DFT results

According to HISS, Cu2InAlS4 (I-42m) (-3% axial strain in the [001] direction) has a V/N of 19.6 Å3/atom.

At the hybrid DFT (HSE06) level, Zr4PtCu (P4/mmm) shows a V/N of 19.8 Å3/atom.

According to rVV10, Ca2AuZn3 (R-3m) has a V/N of 20.6 Å3/atom.

Experimentally, LaCoO3 (Pm-3m) has a volume of 11.15 Å³/atom (diffraction). At the PET-OMat-S (machine-learned potential) level, LaCoO3 (Imma) shows a V/N of 11.5 Å3/atom.

According to DFT (r2SCAN), MgSnPAs (I212121) has a V/N of 26.3 Å3/atom.

According to DFT (LDA), CaNiPb (P4/nmm) has a V/N of 21.8 Å3/atom.

According to hybrid DFT (HSE06), ScHf2Cu3 (P4/mmm) has a V/N of 17.2 Å3/atom.

According to hybrid DFT (HSE06), MgGdPtGe2 (I-4m2) has a V/N of 18.8 Å3/atom.

At the HSE06+D3(BJ) level, MoSSe (Cm) shows a V/N of 17.7 Å3/atom.

According to hybrid DFT (HSE06), Ta3NbV2C6 (P4mm) has a V/N of 10.4 Å3/atom.

According to PET-MAD-S 1.6 (machine-learned potential), Ta2ZrAsP2 (Amm2) has a V/N of 17.2 Å3/atom.

In the lab, unstrained BP (F-43m) shows a volume of 11.68 Å³/atom (diffraction). At the WC level, wurtzite boron phosphide (P63mc) (biaxial ε_∥ = +0.75%, (11-20) plane) shows a V/N of 12.0 Å3/atom.